First-principles data

Task: estimate the r²SCAN result for ordered ScZr<sub>0.8</sub>Ti<sub>0.2</sub>CoNiAs<sub>2</sub> (space group R3m, No. 160).
Answer: mean atomic volume 16.1 Å³/atom

Task: estimate the r2SCAN+U result for BiGaMnO<sub>5</sub> (space group Pbam, No. 55).
Answer: mean atomic volume 11.5 Å³/atom

Task: estimate the r²SCAN result for CaSiTeO6 (space group P6322).
Answer: mean atomic volume 11.9 Å³/atom

Task: estimate the r²SCAN result for NaAg2Be4Al3O10 (space group R-3m).
Answer: mean atomic volume 9.0 Å³/atom

Task: estimate the r²SCAN result for TaNbN2 (space group P-6).
Answer: mean atomic volume 11.4 Å³/atom

Task: estimate the r²SCAN result for As<sub>8</sub>BaGa<sub>2</sub>K<sub>3</sub>Mn<sub>6</sub> (space group P-3m1, No. 164).
Answer: mean atomic volume 24.3 Å³/atom

Task: estimate the r2SCANh result for GeISbSn<sub>4</sub> (space group Fdd2, No. 43).
Answer: mean atomic volume 32.8 Å³/atom

Q: What does r2SCAN+rVV10 give for Be<sub>2</sub>SiTe<sub>4</sub> (space group I-4, No. 82)?
A: The mean atomic volume is 25.9 Å³/atom.

Task: estimate the r²SCAN result for Mn<sub>3</sub>Nb<sub>2</sub>Ni (space group P6<sub>3</sub>/mmc, No. 194).
Answer: mean atomic volume 14.2 Å³/atom

Q: What does r2SCAN+rVV10 give for MgSn2Te3 (space group P-3m1)?
A: The mean atomic volume is 30.0 Å³/atom.

Task: estimate the r²SCAN result for Ni<sub>2</sub>Sb<sub>4</sub>Sr (space group I4/mmm, No. 139).
Answer: mean atomic volume 26.9 Å³/atom

Task: estimate the r2SCAN+D4 result for F<sub>2</sub>Hf<sub>4</sub>N<sub>3</sub> (space group P-3m1, No. 164).
Answer: mean atomic volume 12.3 Å³/atom

Task: estimate the r²SCAN result for Ag<sub>2</sub>KSb<sub>2</sub>Sr (space group P-3m1, No. 164).
Answer: mean atomic volume 30.8 Å³/atom

Task: estimate the r2SCAN+rVV10 result for CdGeTe<sub>2</sub> (space group Pnma, No. 62).
Answer: mean atomic volume 31.6 Å³/atom

Q: What does r2SCAN+rVV10 give for cinnabar (HgS) (space group P3221)?
A: The mean atomic volume is 23.8 Å³/atom.
In the lab, HgS (P3221) shows a volume of 23.55 Å³/atom (diffraction).

Q: What does HSE06 give for CaSe<sub>2</sub>Yb (space group R-3m, No. 166)?
A: The mean atomic volume is 26.4 Å³/atom.